First-principles data

Compound, Space group, System, Theory, Remark, Result, experiment
intermetallic NiAg5In4, "C2/m, monoclinic", -, TM, -, DOS within ~0.2 eV of E_F 0.433 states/eV per atom, -
YTeCl, -, sheet, DFT-HSE06, doubtful, CBM depth below vacuum 3.91 eV, -
Hf5C4S, R-3m, -, DFT-HSE06, -, heat of formation -1.18 eV/atom, -
Ni9BiSb2O3, P-3m1, +1.2% shear strain between [0001] and [1-100], BEEF-vdW, -, calculated band gap 0.00 eV, -
rhenium palladium germanide (RePd5Ge), "P4/mmm, tetragonal", -, DFT-PBEsol, -, DOS within ~0.2 eV of E_F 1.066 states/eV per atom, -
intermetallic NdNi2Al5, "Immm, orthorhombic", -, DFT-PBEsol, -, volume 16.5 A^3/atom, -
SiH2Br2, "C2/c, monoclinic", pressure: 2 GPa, HSE06+D3, -, volume 19.6 A^3/atom, -
C2H4N4, "P21/c, monoclinic", pressure: 1 GPa, DFT (LDA), -, hole effective mass m_h* harmonically averaged over directions 5.468 mₑ, -
Hf2TeOH2Br2, "Pm, monoclinic", -, rev-vdW-DF2, -, volume 19.2 A^3/atom, -
intermetallic BaAg2Sn3, "P6/mmm, hexagonal", -, DFT-r2SCAN, -, calculated band gap 0.00 eV, -
Mg3La3Pt2Ag, P-62m, -, DFT-r2SCAN, -, heat of formation -0.75 eV/atom, -
Ga3AlN2P2, Pm, -, DFT-HSE06, -, calculated band gap 1.06 eV, -
In4NAs3, "P3m1, trigonal", -, DFT-HSE06, -, calculated band gap 0.00 eV, -
YAlB2O6, R-3, -, SevenNet-0 (machine-learned potential), -, Voigt–Reuss–Hill shear modulus 74.00 GPa; Young's modulus E in the Hill approximation 191.6 GPa; stiffness matrix element C11 332.0 GPa; stiffness matrix element C12 116.9 GPa; stiffness matrix element C13 90.55 GPa; stiffness matrix element C33 194.8 GPa, -
La2NAs, P4/mmm, -, DFT-PBEsol, -, elastic-constant Debye temperature T_D 331.6 K, -
α-tetrathiafulvalene (C6H4S4), P21/c, at 0.5 GPa, r2SCAN+rVV10, -, volume 13.0 A^3/atom, "C6H4S4 (P21/c) at ambient pressure: volume 14.38 Å³/atom (290 K, diffraction)"